First-principles data

Crystal & Symmetry & Case & Functional & Remark & Result & lab value \\
\hline
L12 Pt$_3$Fe & - & (111)-oriented surface, 6.7-Å-thick slab & PBEsol & not the ground state & mean NN distance 2.679 Å; distance between the top and bottom atomic planes of the slab 4.413 Å; shortest interatomic distance d$_{min}$ 2.672 Å & - \\
3R-tungsten disulfide & - & 2D sheet, 3 monolayers & optB88-vdW & doubtful & IP 5.25 eV & WS2 (R3m): ionisation energy 5.74 eV (film, 1 layer) \\
CoCu & P-6m2 & neutral vacant Cu site (Va$_\text{Cu}$), supercell size: 36 atoms & PBEsol & - & density of states within about 0.4 eV of the Fermi energy 1.056 states/eV per atom; spin polarization ratio near the Fermi energy -63.92 %; largest atomic spin magnetic moment 1.550 μB & - \\
rutile germania & P4$_2$/mnm & (100)-oriented surface, 6.6-Å-thick slab & PBEsol & - & γ$_{surf}$ 1.05 J/m^2 & - \\